First-principles data

Crystal	Symmetry	Method	Remark	Result	measured
CaRu2O5	Pbam	r2SCAN	-	calculated least direct gap 0.17 eV	-
Cs5Au5HgBi4	C2/m	HSE06	-	calculated least direct gap 1.38 eV; calculated band gap with spin-orbit coupling 1.03 eV	-
Ca2RuH6	Fm-3m	HSE06	-	calculated least direct gap 3.91 eV	-
rock-salt CaO	Fm-3m	HSE06	-	calculated least direct gap 5.73 eV	smallest direct gap 6.88 eV (NaCl structure, 2 K, at X)
Fe3TiO6	Cm	r²SCAN+U	-	calculated least direct gap 1.04 eV	-
RuV2O5	P2/c	HSE06	-	calculated least direct gap 1.60 eV; density 5.69 g/cm³	-
AlPO4	P-6m2	SCAN	-	calculated least direct gap 3.47 eV	-
calcite-type AlBO3	-	HSE06	-	calculated least direct gap 8.06 eV	-
Tl2SrAs2O7	C2	HSE06	-	calculated least direct gap 4.84 eV	-
CsAsO3	Pbcm	HSE06	-	calculated least direct gap 5.16 eV	-
Cu2Zn2MnSnO6	Pm	r²SCAN+U	-	calculated least direct gap 0.44 eV	-
BaZnSbTe4	C2	r2SCAN	-	calculated least direct gap 0.91 eV	-
AgAlTi2O6	P31m	r2SCAN	-	calculated least direct gap 2.04 eV	-
BeSiB2N4	Pc	r2SCAN	-	calculated least direct gap 5.90 eV	-
Ba4Sr2Sn3Tc3O18	P4/mmm	HSE06	-	calculated least direct gap 1.67 eV; density 6.93 g/cm³; energy above competing phases 18 meV/atom	-
WSe3	Immm	r²SCAN+rVV10	-	calculated least direct gap 0.78 eV	-
V2AsO6	C2	r²SCAN+U	-	calculated least direct gap 0.24 eV	-
Ba4SnIr2O12	R-3m	HSE06	-	calculated least direct gap 2.16 eV	-
Sc2Te2Se	Cmc21	r²SCAN+rVV10	-	calculated least direct gap 0.96 eV	-
HoVO4	P4/nbm	HSE06	4f levels left out	calculated least direct gap 3.72 eV	HoVO4 (I41/amd): band gap 3.79 eV (optical absorption)
(KrF2)2·HF	Cm	HSE06	-	calculated least direct gap 5.08 eV	-
AuTaO4	P2/c	r2SCAN	-	calculated least direct gap 1.48 eV	-
CuZnGaS3	P21	HSE06	-	calculated least direct gap 2.48 eV; calculated band gap with spin-orbit coupling 2.47 eV	-
LaTaON2	Pna21	r²SCANh	-	calculated least direct gap 2.30 eV; calculated band gap with spin-orbit coupling 2.20 eV; density 9.12 g/cm³; energy above competing phases 11 meV/atom	LaTaON2 (alloy, Imma): band gap 2.0 eV (optical measurement); LaTaON2 (phase not stated): optical gap 2.0 eV (powder, diffuse reflectance onset)